Computed values

orthorhombic ordered AlAs0.75Sb0.25 (space group Amm2) by GGA-PBEsol → lowest optical phonon at the zone centre (negative if imaginary) 51.91 cm⁻¹
GaAl7P8 (space group P3m1) by GGA-PBEsol → static dielectric constant 10.9
GaAl5P5Sb (space group P3m1) by r²SCAN → lowest optical phonon at the zone centre (negative if imaginary) 48.31 cm⁻¹, mean lattice thermal conductivity at 300 K 29.28 W/(m K), lattice thermal conductivity across the c axis at 300 K 37.33 W/(m K), mean lattice thermal conductivity at 300 K with a single isotope of each element 29.62 W/(m K)
orthorhombic ordered Cd0.25Zn0.75S (space group Amm2), +1.6% biaxial strain in the (001) plane, other dimensions held by Stillinger-Weber (force field) → energy relative to the unstrained cell 6.120 meV/atom, mean in-plane stress, positive in tension 2.875 GPa
AgCu2 (space group P63/mmc) by HSEsol (remark: without LO-TO splitting) → highest zone-center phonon frequency 230 cm⁻¹
Pd7Hg (space group Fm-3m) by HISS+SOC → density of states within about 0.2 eV of the Fermi level 1.053 states/eV per atom
tetragonal NiCo4 (space group I4/m) by BEEF-vdW → net magnetic moment 1.44 μB per atom
tetragonal Fe3Ni2 (space group I4/mmm) by DFT-LDA → density of states within about 0.4 eV of the Fermi level 1.118 states/eV per atom, spin polarisation near the Fermi level 3.75 %, largest spin moment on one atom 2.364 μB [experiment: Fe0.6Ni0.4 (alloy, Fm-3m): ordered moment = 2.44 μB (polycrystal, for Fe, 298 K, disordered, neutron scattering)]
tetragonal HfTe2 (space group I4/mmm) by DFT-LDA (remark: doubtful: it includes the strain energy of another functional's geometry) → formation energy -0.22 eV per atom
monoclinic In2TeS4 (space group C2/m) by r2SCAN+D3(BJ) (remark: without LO-TO splitting) → highest zone-center phonon frequency 353 cm⁻¹
Ca3ZnAl3Cd2 (space group P-62m) by r²SCAN → density of states within about 0.2 eV of the Fermi level 0.370 states/eV per atom
orthorhombic Pd9AlIn2 (space group Immm), +0.8% biaxial strain in the (001) plane by PET-MAD-S 1.6 (machine-learned potential) → volume 15.6 Å³ per atom
rhombohedral Mn (space group R-3m), +1% biaxial strain in the (0001) plane by HSE (remark: doubtful: the cell may not be fully relaxed) → volume 10.3 Å³ per atom [experiment: unstrained Mn (I-43m): volume = 12.21 Å³/atom (298 K, diffraction)]
tetragonal ScTiPt4Al2 (space group P4/mmm) by MACE-MPA-0 (machine-learned potential) (remark: doubtful: it relaxed to a cell whose proportions differ from the given one's by over 8%) → elastic constant C44 78.20 GPa, Poisson's ratio (Hill average) 0.380, longitudinal speed of sound in a polycrystal 4.404 km/s, transverse speed of sound in a polycrystal 1.936 km/s, elastic Debye temperature 260.1 K
monoclinic Na2NiZnO4 (space group P2/m), +1.2% uniaxial strain along [100] by GGA-PBEsol → density of states within about 0.2 eV of the Fermi level 0.358 states/eV per atom, energy relative to the unstrained cell 0.753 meV/atom, uniaxial stress, positive in tension 2.087 GPa
monoclinic SrOCl (space group C2/m) by HSE06+BSE → binding energy of the lowest direct exciton 2.982 eV
orthorhombic TiMoGe2Si2 (space group Amm2) by DFT-LDA → density of states within about 0.2 eV of the Fermi level 0.431 states/eV per atom
rhombohedral HfWTi2C4 (space group R3m) by vdW-DF3-opt1 → formation energy -0.76 eV per atom
Sc3Se2S2 (space group C2/m) by MS-PBEl (remark: doubtful: it includes the strain energy of another functional's geometry) → formation energy -1.87 eV per atom
monoclinic CuAuC8N6 (space group Cm) by mBEEF (remark: doubtful: it includes the strain energy of another functional's geometry) → formation energy 0.44 eV per atom
rhombohedral Ge5SSe3Te (space group R3m) by GGA-PBEsol → bulk modulus 49 GPa
IrRh3 (space group P-6m2) by HSE → density of states within about 0.2 eV of the Fermi level 1.237 states/eV per atom, mean Fermi velocity 4.609 10⁵ m/s
Ir2CoAl4 (space group R-3m) by HSE → formation energy -0.80 eV per atom
rhombohedral SrVO2 (space group R-3m), on the lattice of CaVO2 by HSEsol → largest spin moment on one atom 2.288 μB
rhombohedral Ti3Ru4Cu (space group R-3m) by PET-MAD-S 1.6 (machine-learned potential) → lowest optical phonon at the zone centre (negative if imaginary) 129.8 cm⁻¹
monoclinic Ag3Tl2BiO6 (space group C2/m), +1.6% biaxial strain in the (100) plane, other dimensions held by GGA-PBEsol → lowest optical phonon at the zone centre (negative if imaginary) 19.80 cm⁻¹
NaGeCl3 (space group R3c) by GAM → elastic constant C13 6.04 GPa, elastic constant C33 11.85 GPa, elastic constant C44 4.95 GPa, Poisson's ratio (Hill average) 0.307, longitudinal speed of sound in a polycrystal 2.546 km/s, transverse speed of sound in a polycrystal 1.344 km/s
hexagonal TiWInC (space group P63mc) by LAK → calculated band gap 0.00 eV
rhombohedral Sc2InAl2N5 (space group R-3m), -2.4% biaxial strain in the (0001) plane by GGA-PBEsol → energy relative to the unstrained cell 20.88 meV/atom, mean in-plane stress, positive in tension -13.83 GPa
WTiSi2 (space group Imm2) by HISS → density of states within about 0.2 eV of the Fermi level 0.250 states/eV per atom, mean Fermi velocity 7.254 10⁵ m/s
tetragonal Mg2NaAlTe4 (space group I-42m) by HSE → calculated smallest direct gap 3.039 eV
hexagonal Hf2InN (space group P63/mmc) by rev-vdW-DF2 → calculated band gap 0.00 eV